First-principles data

compound	space group	case	method	remark	result	observed
TiS	P63/mmc	-	DFT (PBE)	-	volume 14.9 A^3/atom	volume = 15.18 Å³/atom (diffraction)
HfZn	Pm-3m	-	PET-OMat-S (machine-learned potential)	-	arithmetic mean of the Voigt and Reuss shear moduli 42.02 GPa; Hill Young's modulus E_H 112.3 GPa; elastic stiffness coefficient c11 137.7 GPa; elastic stiffness coefficient c12 102.7 GPa; elastic stiffness coefficient c44 74.43 GPa; isotropic Poisson ratio (VRH) 0.336	-
AgBiCl4	C2/m	-	optB88-vdW	-	arithmetic mean of the Voigt and Reuss shear moduli 8.12 GPa; Hill Young's modulus E_H 22.08 GPa; isotropic Poisson ratio (VRH) 0.360	-
Co2NiSi6	I4/mmm	+1% uniaxial strain along [100]	DFT-LDA	-	density of states within about 0.2 eV of the Fermi energy 0.235 states/eV per atom; strain energy E_s 0.967 meV atom⁻¹; uniaxial stress (tension positive) 2.329 GPa	-
Ni₃PtSi₄	Cmc2₁	uniaxially strained by -1.6% along [010]	WC	-	density of states within about 0.4 eV of the Fermi energy 0.273 states/eV per atom; strain energy E_s 1.657 meV atom⁻¹; uniaxial stress (tension positive) -2.732 GPa	-
Sc₂O₂Te	I4/mmm	-	r2SCAN meta-GGA	-	enthalpy of formation -3.03 eV/atom	-
ordered W₀.₅Mo₀.₅S₂	-	nanosheet	rev-vdW-DF2	-	VBM depth below vacuum 6.00 eV	-
PbLu₃S₄	Pm3̄m	-	DFT-LDA	doubtful: it includes the strain energy of another functional's geometry	enthalpy of formation -1.53 eV/atom	-
SnSi3Ge4	Pmm2	+2% biaxial strain in the (001) plane	GFN1-xTB (tight binding)	without LO-TO splitting	highest-frequency Γ mode without LO–TO splitting 330 cm-1	-
PdTaGe	P4/nmm	-	DFT (PBE)	-	enthalpy of formation -0.21 eV/atom	-
Nb₄CN₃	P3̄m1	uniaxially strained by +1.5% along [0001]	DFT (PBEsol)	-	⟨ε_⊥⟩ -0.551 %	-
GeSi2N4	Cc	+2% biaxial strain in the (001) plane	GFN1-xTB (tight binding)	doubtful	hole effective mass m_h* harmonically averaged over directions 2.465 m_0	-
SrZrO3	Pm-3m	on the lattice of SrTiO3	PET-OMAD-S+D3(BJ) (machine-learned potential)	-	lowest zone-center optical phonon frequency (negative if imaginary) -204.1 cm-1	-
InGaS2	I222	-	DFT (PBE)	doubtful: the gap is so narrow that the bands may be inverted	hole effective mass m_h* harmonically averaged over directions 0.563 m_0	-
Ge₃S₂Se	P3̄m1	-	DFT (PBEsol)	-	arithmetic mean of the Voigt and Reuss shear moduli 51.70 GPa; Hill Young's modulus E_H 124.5 GPa; elastic stiffness coefficient c11 135.1 GPa; elastic stiffness coefficient c12 28.64 GPa; elastic stiffness coefficient c13 47.19 GPa; elastic stiffness coefficient c33 115.8 GPa	-
ZnGeBr₅Cl	-	nanosheet	PBE+D3	doubtful	electron affinity 5.27 eV	-
FeEu₃O	Pm3̄m	-	DFT (PBEsol)	-	highest spin moment of any atom 6.642 μB	-
In3Ga2As5	R3m	-	HSE06 hybrid DFT	-	computed minimum direct energy gap 0.405 eV	-
cubic GaSb	-	uniaxially strained by +1.5% along [111]	DFT (PBEsol)	without LO-TO splitting	highest-frequency Γ mode without LO–TO splitting 218 cm-1	unstrained GaSb (zinc blende, F-43m): highest zone-centre phonon = 225.6 cm⁻¹ (Raman scattering)
ordered In₀.₈Ga₀.₂Sb	Imm2	under uniaxial strain of +2.4% in the [001] direction, other dimensions fixed	r2SCAN meta-GGA	-	strain energy E_s 3.829 meV atom⁻¹; uniaxial stress (tension positive) 1.513 GPa	-
Ni₃Sb	P6₃/mmc	-	DFT (PBE)	-	volume 13.0 A^3/atom	Ni3Sb (Pmmn): volume = 13.02 Å³/atom (diffraction)
Ru₃FeNi₄	R3̄m	pressurized to 5 GPa	DFT (PBE)	-	relative change in volume ΔV/V_0 -2.137 %	-
Pb2TiSnO6	Pmm2	-	vdW-DF-cx	doubtful: it includes the strain energy of another functional's geometry	enthalpy of formation -2.02 eV/atom	-
AlNbTiC	P6̄m2	-	PET-MAD-S 1.6 (machine-learned potential)	-	lowest zone-center optical phonon frequency (negative if imaginary) 93.71 cm-1	-